Heusler Ni2CuSn: calculated and measured properties

### Volume
| source | value | notes |
|---|---|---|
| lab | 13.05 Å³/atom | diffraction |
| PET-OMat-S (machine-learned potential) | 13.3 Å³/atom | calculated |
| SevenNet-l3i5 (machine-learned potential) | 13.3 Å³/atom | calculated |
| SG4 | 12.85 Å³/atom | calculated |
| CHGNet 0.3.0 (machine-learned potential) | 13.28 Å³/atom | calculated |
| LDA | 12.46 Å³/atom | calculated |
| r²SCAN | 12.94 Å³/atom | calculated |
| optB88-vdW | 13.59 Å³/atom | calculated |
| MACE-MPA-0 (machine-learned potential) | 13.33 Å³/atom | calculated |
| HSE | 13 Å³/atom | calculated |
| GGA-PBE | 13.44 Å³/atom | calculated |
| GGA-PBEsol | 12.82 Å³/atom | calculated |
| AM05 | 12.88 Å³/atom | calculated |
| PET-MAD-S 1.6 (machine-learned potential) | 12.95 Å³/atom | calculated |
| SOGGA11 | 14.29 Å³/atom | calculated |

### Lattice constant a
| source | value | notes |
|---|---|---|
| lab | 5.932 Å | diffraction |
| lab | 5.934 Å | D0_3 |
| r²SCAN | 5.922 Å | calculated |
| GGA-PBEsol | 5.897 Å | calculated |
| GGA-PBE | 5.992 Å | calculated |